DFT results

WC gives Ni2Mg2Si3 (space group C2/m) (external pressure of 4 GPa) a density of states within about 0.2 eV of the Fermi level of 0.287 states/eV per atom.

DFT (LDA) gives GaIn3Ag4Ba2 (space group P-4m2) (remark: doubtful) a density of states within about 0.2 eV of the Fermi level of 0.670 states/eV per atom.

DFT-HSE06 gives LiK2Rb3Sb2 (space group R-3m) a lattice constant a of 6.135 Å, a lattice constant c of 29.51 Å, a density of 3.030 g/cm³ and a mean distance to the nearest neighbour of 3.302 Å.

DFT-HSE06 gives CrLi3O3H3 (space group R3) (remark: doubtful) an electron effective mass of 4.63 electron masses.

AM05 gives AgTi (space group Imma) a magnetic moment of 0.00 μB per atom.

rVV10 gives VTiS2Se2 (space group P-6m2) a bulk modulus of 45 GPa.

r2SCAN+SOC gives GaZr4Si (space group I422) (external pressure of 3 GPa) a density of states within about 0.2 eV of the Fermi level of 0.683 states/eV per atom.

DFT-PBEsol gives Mg2GdAg (space group I4/mmm) a bulk modulus of 52 GPa.

PET-OMat-S+D3(BJ) (machine-learned potential) predicts that BaBF5 (space group Pmn21) (+1% biaxial strain in the (001) plane) has an energy relative to the unstrained cell of 0.721 meV/atom and a mean in-plane stress, positive in tension of 0.811 GPa.

DFT (LDA) gives Zn3Mg3S2Se4 (space group P3m1) a formation energy of -1.04 eV per atom.

DFT-r2SCAN predicts that CoCdF5 (space group Immm) (under +3.6% shear between [010] and [001]) has a largest spin moment on one atom of 3.263 μB, an energy relative to the unstrained cell of -0.593 meV/atom and a shear stress of 0.142 GPa.

DFT-PBEsol gives CsCdCoH6 (space group P312) a shear modulus (Hill average) of 12.42 GPa, a Young's modulus (Hill average) of 33.31 GPa, an elastic constant C11 of 72.28 GPa, an elastic constant C12 of 35.74 GPa and an elastic constant C13 of 14.25 GPa.

rev-vdW-DF2 gives AlCl3 (space group R-3) (on the lattice of CoCl3) a shear modulus (Hill average) of 21.31 GPa, a Young's modulus (Hill average) of 54.76 GPa, an elastic constant C11 of 106.9 GPa, an elastic constant C12 of 37.15 GPa and an elastic constant C13 of 14.18 GPa.

DFT-r2SCAN gives CuGdGe (space group P6_3/mmc) a density of states within about 0.2 eV of the Fermi level of 0.286 states/eV per atom, a spin polarisation near the Fermi level of 67.19 % and a largest spin moment on one atom of 6.817 μB.

rSCAN predicts that half-Heusler PtTiGe (space group F-43m) (uniaxially strained by -0.75% along [110]) has a volume of 17.5 Å³ per atom.

rev-vdW-DF2 predicts that FeTaTe3 (space group P21/m) (no spin) has a volume of 25.1 Å³ per atom. Experiment gives FeTaTe3 (P21) a volume of 25.28 Å³/atom (diffraction).

RPA@r2SCAN predicts that CuPd2Hf (space group I4/mmm) has a formation energy of -0.67 eV per atom.

DFT (LDA) gives Ir3PuB2 (space group P6/mmm) (+1.6% (0001) biaxial strain) a theoretical band gap of 0.00 eV.

PET-OMat-S (machine-learned potential) predicts that Ba2YFe3O8 (space group P4/mmm) has a volume of 13.5 Å³ per atom.

SG4 gives NaLi2IrH6 (space group P-3m1) a bulk modulus of 25 GPa.

PBEsol+DMFT predicts that Pb2FeNbO6 (space group Fm-3m) (+2.4% uniaxial strain along [110]) (remark: not the ground state) has a largest lasting moment of a d shell in the paramagnet of 4.684 μB and a largest instantaneous moment of a d shell of 4.714 μB.

HSE12+SOC gives YMg (space group Pm-3m) (constrained to the MgLa lattice) a bulk modulus of 26 GPa. In the lab, unstrained YMg (Pm-3m) shows a bulk modulus of 42 GPa (Voigt average from measured stiffnesses).

DFT-HSE06 gives gamma-caesium lead iodide (+1.5% (001) biaxial strain) a longest distance from Cs to its first shell of neighbours of 4.659 Å.

DFT-r2SCAN gives α-VSr2O4 (space group I4/mmm) ((100) plane strained biaxially by -1.5%, remaining dimensions unchanged) a magnetic moment of 0.14 μB per atom.

PET-OMat-S (machine-learned potential) gives AlPdLi2 (space group F-43m) a longitudinal speed of sound in a polycrystal of 4.931 km/s, a transverse speed of sound in a polycrystal of 2.589 km/s and an elastic Debye temperature of 356.3 K.

OFR2 gives WPd7 (space group Fm-3m) a density of states within about 0.2 eV of the Fermi level of 1.014 states/eV per atom.

DFT-PBEsol predicts that Ag3Mn3VS8 (space group R-3m) (remark: without LO-TO splitting) has a highest zone-center phonon of 315 cm⁻¹.

DD-RSH-CAM gives SrBi2O6 (space group P-31m) (at 5 GPa) a theoretical band gap of 4.18 eV. As measured, SrBi2O6 (P-31m) at ambient pressure has an optical gap of 1.93 eV (diffuse reflectance).

DFT-r2SCAN gives GaAl3Zn4Rh4Ir4 (space group P-42m) (remark: doubtful) a density of states within about 0.4 eV of the Fermi level of 0.275 states/eV per atom.

rMS-RPBEl predicts that Co7Fe (space group Fm-3m) has a magnetic moment of 1.87 μB per atom.

r2SCAN50 gives Ga4SbAs3 (space group Cmc2_1) a theoretical band gap of 3.09 eV. In the lab, GaAs0.75Sb0.25 (alloy, F-43m) shows a band gap of 1.08 eV (film, 300 K, photoemission).

PET-OMAD-S (machine-learned potential) gives bismuth nickelate (BiNiO3) (space group R3c) (uniaxially strained by -1% along [0001]) an energy relative to the unstrained cell of 0.497 meV/atom and a uniaxial stress, positive in tension of -1.386 GPa.